Calculated properties

beta-Zr₂N₂S by r2SCAN → modulus of elasticity in shear 77 GPa, Young's modulus E 202 GPa
Cd2Sn2AsP3 [C2] by r2SCAN → modulus of elasticity in shear 30 GPa, Young's modulus E 77.5 GPa
Cu3SiO4 [Cmme] by r²SCAN+U → modulus of elasticity in shear 30 GPa, Young's modulus E 82 GPa
rhombohedral La₂NCl [R3̄m] by r2SCAN → modulus of elasticity in shear 39 GPa, Young's modulus E 99 GPa
orthorhombic strontium hydroxyfluoride [Pmn2₁] by r2SCAN → modulus of elasticity in shear 21 GPa, Young's modulus E 55 GPa
2H-molybdenum diselenide by r²SCAN+rVV10 → modulus of elasticity in shear 35 GPa, Young's modulus E 85 GPa
rhombohedral LiGeCl₃ [R3c] by r²SCAN+rVV10 → modulus of elasticity in shear 7 GPa, Young's modulus E 19 GPa
rhombohedral K₆Li₂MnMo₆O₂₄·12H₂O [R3̄m] by r²SCAN+U+rVV10 → modulus of elasticity in shear 9 GPa, Young's modulus E 24 GPa
anti-CdI2-type dititanium oxide by r2SCAN → modulus of elasticity in shear 121 GPa, Young's modulus E 301 GPa
orthorhombic Mg₃Rh₂Cu [Cmmm] by r2SCAN → modulus of elasticity in shear 60 GPa, Young's modulus E 153 GPa
tetragonal ThTc₂Si₂ [I4/mmm] by r2SCAN → modulus of elasticity in shear 34 GPa, Young's modulus E 94 GPa
hexagonal Ti₄MoC₄N [P6₃/mmc] by r2SCAN → modulus of elasticity in shear 209 GPa, Young's modulus E 507 GPa
KO3 [I4/mcm] by r2SCAN → modulus of elasticity in shear 11 GPa, Young's modulus E 28 GPa
trigonal cadmium metaarsenate [P3̄1m] by r2SCAN → modulus of elasticity in shear 70 GPa, Young's modulus E 181 GPa
RbSrCl3 [R-3] by r²SCAN+rVV10 → modulus of elasticity in shear 5 GPa, Young's modulus E 14 GPa
B2 VFe by r2SCAN → modulus of elasticity in shear 94 GPa, Young's modulus E 221 GPa; vs measured: shear modulus 65.6 GPa (ultrasonic pulse-echo)
Nb3Rh [Pm-3n] by r2SCAN → modulus of elasticity in shear 95 GPa, Young's modulus E 248 GPa
CrB-type strontium monosilicide by r2SCAN → modulus of elasticity in shear 34 GPa, Young's modulus E 81 GPa
hexagonal TiVGaN [P6₃mc] by r2SCAN → modulus of elasticity in shear 124 GPa, Young's modulus E 298 GPa
TaCo2B2 [C2/m] by r2SCAN → modulus of elasticity in shear 157 GPa, Young's modulus E 394 GPa
orthorhombic Nd₂LuOs₂ [Immm] by r2SCAN → modulus of elasticity in shear 28 GPa, Young's modulus E 76 GPa
monoclinic Ca₄Se₃Cl₂ [C2/m] by r²SCAN+rVV10 → modulus of elasticity in shear 21 GPa, Young's modulus E 54 GPa
cubic Co₂AlGe [Fm3̄m] by r2SCAN → modulus of elasticity in shear 96 GPa, Young's modulus E 247 GPa
tetragonal Fe₄Al₃Si [I4/mmm] by r2SCAN → modulus of elasticity in shear 78 GPa, Young's modulus E 187 GPa
orthorhombic Ti₃GaC [Cmcm] by r2SCAN → modulus of elasticity in shear 115 GPa, Young's modulus E 278 GPa
cubic Nb₆PdPt [Pm3̄] by PBEsol → modulus of elasticity in shear 85 GPa, Young's modulus E 226 GPa
hexagonal DyZnAl [P6₃/mmc] by r2SCAN → modulus of elasticity in shear 60 GPa, Young's modulus E 143 GPa
tetragonal BaCu₄VO(PO₄)₄ [P42₁2] by r²SCAN+U+rVV10 → modulus of elasticity in shear 42 GPa, Young's modulus E 108 GPa
Sr6Ni [Pnma] by r2SCAN → modulus of elasticity in shear 8 GPa, Young's modulus E 21 GPa
orthorhombic potassium nickel phosphate [Pna2₁] by r²SCAN+U → modulus of elasticity in shear 29 GPa, Young's modulus E 75 GPa
tetragonal potassium tetrafluoroaurate [I4/mcm] by r2SCAN → modulus of elasticity in shear 11 GPa, Young's modulus E 29 GPa
tetragonal Cd₃BeTe₄ [I4̄2m] by r²SCAN+rVV10 → modulus of elasticity in shear 18 GPa, Young's modulus E 48 GPa